Task: estimate the r²SCAN+rVV10 result for a HgIn<sub>6</sub>Te<sub>4</sub>(11-2) slab (P-1, triclinic).
Answer: surface formation energy 0.37 J m-2

Task: estimate the r²SCAN+rVV10 result for an AgCuHgGeTe<sub>4</sub>(121) slab (I-4, tetragonal).
Answer: surface formation energy 0.46 J m-2

Q: What does r2SCAN give for Zn4Si10O23F2 (P1)?
A: The crystal density is 2.87 g/cm^3, the formation energy with respect to competing phases is 28 meV atom⁻¹ and the cohesive energy is 5.82 eV/atom.

Task: estimate the r2SCAN result for a Ga<sub>2</sub>Ge<sub>2</sub>As(100) slab (I4<sub>1</sub>/amd, tetragonal).
Answer: E<sub>vac</sub> − E<sub>F</sub> 4.96 eV

Task: estimate the r²SCAN+rVV10 result for Rb3Ag2GaSeS3 (P21/c).
Answer: crystal density 3.96 g/cm^3, formation energy with respect to competing phases 47 meV atom⁻¹ and cohesive energy 3.32 eV/atom

Q: What does a photodiode's simulation (drift-diffusion, with HSE06's gap and AMSET on r²SCAN's bands) give for LaBi<sub>2</sub>O<sub>3</sub>Cl<sub>3</sub> (P4/nmm, tetragonal) (wavelength: 248, thickness: 2000, diameter: 80, bias: 5, gap: HSE06, bands: semilocal)?
A: The photodiode f<sub>3dB</sub> is 1.38 GHz, the quantum efficiency η at λ = 248 nm is 100 %, the product of 3 dB bandwidth and QE is 1.38 GHz and the saturation current density J<sub>sat</sub> is 339.5 A/cm².

Task: estimate the HSE06 result for Sr<sub>3</sub>W<sub>5</sub>N<sub>12</sub> (I4<sub>1</sub>32, cubic).
Answer: computed E<sub>g</sub> 1.84 eV

Task: estimate the HSE06 result for YCo4Sn3Sb9 (R3).
Answer: computed E<sub>g</sub> 0.23 eV

Task: estimate the r2SCAN result for a Mg<sub>2</sub>Ni<sub>4</sub>Cr<sub>3</sub>Mo<sub>3</sub>O<sub>24</sub>(011) slab (Amm2, orthorhombic).
Answer: surface formation energy 0.96 J m-2

Q: What does r2SCAN give for Mg<sub>4</sub>Ta<sub>3</sub>Au<sub>5</sub> (P4/mmm, tetragonal)?
A: The mean atomic volume is 17.7 Å3/atom.

Task: estimate the r2SCAN result for CaTi<sub>2</sub>O<sub>5</sub> (Cmcm, orthorhombic) (temperature: 300, carriers: holes, doping: 19).
Answer: effective polar optical phonon energy 80 meV and longitudinal modulus C<sub>L</sub> as entered in AMSET 257 GPa

Q: What does r²SCAN+rVV10 give for ReGaGe (P4/nmm, tetragonal)?
A: The bulk modulus B is 210 GPa.

Task: estimate the PBE0 result for CaTa<sub>2</sub>O<sub>6</sub> (P-3, trigonal).
Answer: net magnetic moment μ 0.00 μB/atom

Q: What does HSE06 give for MnSc2Se2S2 (Cm)?
A: The net magnetic moment μ is 0.00 μB/atom.

Task: estimate the r²SCAN+DMFT at 600 K with no U on the anions, paramagnetic, at long wavelengths result for VO (Pmmn, orthorhombic) (double counting: following, bands: r2scan, kelvin: 600, wavelength: 633).
Answer: long-wavelength index of refraction from dynamical mean-field theory 2.31

As measured, VSi2 (P6222) has a shear modulus of 147.9 GPa (single crystal, Hill average of measured single-crystal elastic constants) and a Young's modulus of 342.6 GPa (single crystal, Hill average of measured single-crystal elastic constants).
Q: What does r2SCAN give for VSi<sub>2</sub> (F222, orthorhombic)?
A: The rigidity modulus is 156 GPa and the E is 366 GPa.